Computed values

## BaMnFeF7 in Cc
r2SCAN+U results
cell volume per atom: 13.5 Å³/atom
experiment: BaMnFeF7 (P21/c): volume 13.90 Å³/atom (diffraction)

## B1 Ga2 Mg3 Ru3 in P-62m, no. 189
r2SCAN results
ε2 at 0.5 eV excluding the intraband (Drude) term: 44
ε2 at 0.75 eV excluding the intraband (Drude) term: 54
ε2 at 1 eV excluding the intraband (Drude) term: 33
ε2 at 1.25 eV excluding the intraband (Drude) term: 20
ε2 at 1.5 eV excluding the intraband (Drude) term: 20
ε2 at 2 eV excluding the intraband (Drude) term: 17